Simulation summary

We ran r²SCAN+rVV10 on monoclinic MoTe<sub>2</sub> and found that its energy of formation is -0.29 eV per atom. Measurements on it find a formation enthalpy of -0.2902 eV/atom (powder, 298.15 K, quoted from O'Hare and Hope).
When aluminum dissolved at low concentration in Bi<sub>8</sub>Se<sub>9</sub> (space group R-3m, #166) is calculated with r²SCAN+rVV10 (remark: it replaces Bi; with a chemical potential of 0.0 eV for the replaced atom), the heat of solution from its element is -0.74 eV.